Computed values

Crystal & Space group & System & Method & Remark & Result & measured \\
\hline
Al2NP & P-6m2, hexagonal & - & rev-vdW-DF2 & - & calculated direct band gap 0.869 eV & - \\
spinel CdY2Se4 & - & - & PBE & - & ρ 4.899 g/cc; nearest-neighbor distance averaged over all atoms 2.748 Å; lattice parameter a 11.80 Å; average Y-site bond length (6 nearest neighbors) 2.870 Å & a = 11.66 Å (experimental value from ICSD) \\
hafnium silicate (HfSiO4) & P-3m1, trigonal & - & PBE+U & - & calculated E_gap 4.14 eV & HfSiO4 (amorphous): band gap = 6.0 eV \\
Ti3Pt3Ge2Si & P3m1, trigonal & ε_biax = +1% in the (0001) plane, all other strains zero & PBE & - & nearest-neighbor distance averaged over all atoms 2.574 Å; minimum distance from Pt to its nearest neighbors 2.535 Å; first-shell Pt bond distance (max.) 2.631 Å & - \\
hcp platinum & P6_3/mmc, hexagonal & - & PBEsol & doubtful: it includes the strain energy of another functional's geometry & total energy with respect to the face-centered cubic phase 63.19 meV atom⁻¹ & - \\
Hg2SeTe & P-4m2, tetragonal & -3% [001] uniaxial strain & MACE-MPA-0 (machine-learned potential) & without LO-TO splitting & top zone-centre optical mode 129 cm^-1 & - \\
Sr2TiNbO6 & P4/mmm & - & PW91 & - & electronic DOS in a window of about ±0.2 eV centered on the Fermi energy 0.210 states/eV per atom & - \\
KGeAsCl2 & P-6m2, hexagonal & under 1.5 GPa pressure & PBE & - & lattice parameter a 4.363 Å; c-axis lattice parameter 8.693 Å; ρ 2.984 g/cc; nearest-neighbor distance averaged over all atoms 2.652 Å; minimum distance from As to its nearest neighbors 2.519 Å; first-shell As bond distance (max.) 2.519 Å & - \\